Simulation summary

With PBEsol, we obtain for CuNi₂Se₆ (#12) (-2% uniaxial strain along [010]) a lattice parameter a of 11.06 Å, a unit cell dimension b of 3.496 Å, a c of 8.076 Å, a D_calc of 6.980 g/cm^3, an average nearest-neighbor distance of 2.376 Å and a shortest Cu–neighbor distance in the first coordination shell of 2.430 Å.
Calculations on Pb₃S₄Zn (#123) with B3PW91 yield a calculated electronic band gap of 1.26 eV.
With r2SCAN, we obtain for Au₈TaZr (#65) a ΔEf of -0.16 eV/atom.
Calculations on Ca2MnSbO6 (C2/m) (+3.6% shear strain between [001] and [010]) with HSE06 (remark: not the ground state) yield a calculated electronic band gap of 2.54 eV.
With HSE06, we obtain for Ag₂SSe₃SiZn (#8) (-2.4% biaxial strain in the (001) plane) a calculated electronic band gap of 2.00 eV.
Calculations on CuPt-ordered AsGa₂P (#160) (at 1 GPa) with PBEsol+SOC yield a calculated electronic band gap of 0.97 eV. In the lab, GaP0.5As0.5 (alloy, F-43m) at ambient pressure shows a band gap of 2.05 eV.
Calculations on CuGaTe₂ (copper gallium telluride) (#6) with r²SCAN+D3(BJ) yield a ΔEf of -0.20 eV/atom. Measurements on CuGaTe2 (I-42d) find a formation enthalpy of -168.2 kJ/mol.
Calculations on Ca4Al2Ge2AsP (Pm) (on the lattice of Sr4Al2Ge2AsP) with mTASK (remark: doubtful) yield a k (589 nm) of 0.709.
Calculations on Au₄In₃Sb (#13) with LDA yield a D(E) averaged from about 0.4 eV below to about 0.4 eV above EF of 0.338 states/eV per atom.
Calculations on Ba₃OSi (#74) with r2SCAN yield a lattice parameter a of 7.559 Å, a unit cell dimension b of 10.77 Å, a c of 7.570 Å, a D_calc of 4.915 g/cm^3 and an average nearest-neighbor distance of 2.832 Å.
Calculations on SrO₂ (strontium peroxide) (#139) (+1% uniaxial strain along [100]) with r²SCAN+SOC yield an energy relative to the unstrained structure of 0.604 meV per atom and a uniaxial tensile stress (negative in compression) of 1.418 GPa.
With PBEsol, we obtain for NiGe₂ (nickel digermanide) (#64) (+0.75% shear strain between [100] and [010]) a D(E) averaged from about 0.4 eV below to about 0.4 eV above EF of 0.369 states/eV per atom, an energy relative to the unstrained structure of 0.087 meV per atom and a τ_shear of 0.280 GPa.
With r2SCAN, we obtain for CrSi₂ (chromium disilicide) (#123) (remark: not the ground state) a softest optical mode frequency at q = 0 (negative if unstable) of 212.0 cm-1.
With MEAM (force field), we obtain for AlFe₇ (#139) an elastic constant C44 of 114.8 GPa, a ν (Hill average) of 0.282, a longitudinal sound velocity vl (polycrystalline) of 6.075 km/s, a polycrystalline transverse sound velocity of 3.346 km/s and a Debye temperature (elastic) of 485.9 K.
With HSE06@PBE, we obtain for Zr3HfO8 (Pmm2) a calculated smallest direct gap of 6.282 eV.
With rVV10, we obtain for C₂₀H₁₄MnO₁₀ (#2) a cell volume per atom of 9.5 Å^3/atom. Measurements on it find a volume of 9.92 Å³/atom (293 K, diffraction).
Calculations on Cs₂S₄ScY (#164) with rSCAN yield a CBM effective mass of 0.62 m_0.
With HSE06, we obtain for BNi₆Sc₂ (#225) a cell volume per atom of 11.8 Å^3/atom.
Calculations on CuNi (#51) (on the lattice of CuPt) with EAM (force field) yield a polycrystalline shear modulus in the Voigt-Reuss-Hill approximation of 19.35 GPa, a modulus of elasticity (Hill average) of 54.10 GPa, a ν (Hill average) of 0.398, a longitudinal sound velocity vl (polycrystalline) of 3.785 km/s, a polycrystalline transverse sound velocity of 1.557 km/s and a Debye temperature (elastic) of 224.8 K. Experimentally, Cu0.5Ni0.5 (alloy, Fm-3m) has a Young's modulus of 200 GPa (film, homogeneous annealed foil, (111) texture, in-plane, microtensile test).
Calculations on Ge₂SSnTe₂ (#44) with r2SCAN yield a lattice parameter a of 4.088 Å, a unit cell dimension b of 6.029 Å, a c of 13.35 Å, a D_calc of 5.566 g/cm^3 and an average nearest-neighbor distance of 2.734 Å.
With r2SCAN, we obtain for Al₉NiRu₂Ta₄ (#99) (-4.5% biaxial strain in the (001) plane) a strain along the (001) plane normal of 6.424 %.
Calculations on Hf₃Se₅Te (#146) with r²SCAN+D3(BJ) yield a mh* (harmonic average over directions) of 0.258 m_0.
Calculations on GeSSnTe (#6) (+3% uniaxial strain along [010], other dimensions held) with TPSS yield a mh* (harmonic average over directions) of 0.275 m_0.
With PBEsol, we obtain for CdSe₅Zn₄ (#119) a cell volume per atom of 23.5 Å^3/atom.
Calculations on N₅Ta₂W₃ (#38) (at 2.5 GPa) with r2SCAN yield a longest W–neighbour distance in the first coordination sphere of 2.216 Å and a volumetric change of -0.648 %.
With B1WC, we obtain for Cs₂MnF₆ (cesium hexafluoromanganate(IV)) (#164) (-1% biaxial strain in the (0001) plane) a calculated electronic band gap of 4.98 eV.
With MACE-MPA-0 (machine-learned potential), we obtain for Al₄CrFe₅ (#123) (+0.75% uniaxial strain along [001]) an energy relative to the unstrained structure of 0.262 meV per atom and a uniaxial tensile stress (negative in compression) of 0.934 GPa.
With HSE06, we obtain for As₂PtRb₄ (#166) (at 6 GPa) a D(E) averaged from about 0.2 eV below to about 0.2 eV above EF of 0.311 states/eV per atom.
Calculations on As₃Cs₄In₄P (#1) with HSE06 yield a CBM effective mass of 0.28 m_0.
With r2SCAN, we obtain for GeV₇ (#200) a bulk modulus B0 of 194 GPa.
With PBEsol+DMFT, we obtain for Co₃Mn₅V₃Zn (#156) (on the lattice of Nb3Mn5Co3Zn) a max. long-lived d moment (PM state) of 0.963 μ_B, a largest unscreened (instantaneous) d-shell local moment of 2.295 μ_B and a quasiparticle mass enhancement of 1.761.
With LDA, we obtain for Pt₅S₃Se₆Te (#156) a D(E) averaged from about 0.4 eV below to about 0.4 eV above EF of 0.297 states/eV per atom.